Calculated properties

Q: What does r²SCAN+rVV10 give for CuGeAsSe in R3m?
A: The thermal-conductivity-weighted median phonon mean free path at 300 K from r2SCAN BTE calculations is 125.9 nm and the four-phonon (4ph) share of scattering among the phonons responsible for heat transport at 300 K from the Peierls–Boltzmann equation in r2SCAN is 14.0 %.

Q: What does r²SCAN give for MnNi6Ge in Fm-3m?
A: The magnetic moment is 0.80 μB per atom.

Task: estimate the r²SCAN result for Ti2TaC2 in C2/c.
Answer: E_form -0.81 eV/atom

Q: What does r²SCAN give for Al8BC5 in Cm?
A: The α²F-weighted log-average phonon energy from r2SCAN is 24.3 meV and the twice the first moment of the Eliashberg function α²F(ω) in r2SCAN is 635 meV².

Task: estimate the r²SCAN result for Sr2La2MgTi3O12 in P1.
Answer: mass per unit volume 5.60 g/cc, E_hull (compound itself excluded from the hull) 16 meV per atom and E_coh per atom 6.55 eV/atom

Task: estimate the r²SCAN result for Cu2MnAl Heusler alloy in Fm-3m.
Answer: mean atomic volume 12.9 Å³/atom
Measurements on it find a volume of 13.17 Å³/atom (diffraction).

Task: estimate the r²SCAN result for Sc5Si3 in P63/mcm.
Answer: mass per unit volume 3.26 g/cc, E_hull (compound itself excluded from the hull) -90 meV per atom, E_coh per atom 5.08 eV/atom and density of states at the Fermi energy 0.60 per eV per atom
In experiments on it, the density is 3.3 g/cm³ (Mn5Si3 type).

Q: What does vdW-DF-cx give for beta-arsenic telluride?
A: The mean atomic volume is 27.4 Å³/atom.
In the lab, As2Te3 (C2/m) shows a volume of 28.35 Å³/atom (300 K, diffraction).

Q: What does HSE give for BaAlBO4 in Cm?
A: The calculated lowest direct bandgap is 6.11 eV, the calculated E_gap with SO coupling is 6.07 eV, the mass per unit volume is 4.20 g/cc and the E_hull (compound itself excluded from the hull) is 24 meV per atom.

Q: What does HSE give for LaBi2O4Cl in P4/mmm?
A: The magnetic moment is 0.00 μB per atom.

Q: What does r²SCAN give for a (0001)-oriented surface of LuCu4In in P63mc?
A: The γ_surf is 1.52 J/m².

Task: estimate the r²SCAN result for G-phase Ta6Co16Si7 (remark: the magnetic order is undecided).
Answer: site magnetic moment (max.) 1.11 μB, spontaneous magnetization 0.00 T, absolute spin polarisation at the Fermi level 0.00 % and energy gain of the FM state over the most stable alternative spin configuration -9 meV per magnetic atom

Task: estimate the HSE result for W2SbAs3O12 in Pm.
Answer: calculated band-gap energy 3.36 eV

Q: What does r²SCAN give for Th3SnC in Cmcm?
A: The r2SCAN electron-phonon resistivity at 300 K in the lowest-resistivity direction is 36.60 uOhm cm.

Task: estimate the r²SCAN result for BeAl2S4 in I-42m.
Answer: B0 62 GPa

Q: What does r²SCAN give for HfSiO4 in Cmmm?
A: The B0 is 266 GPa.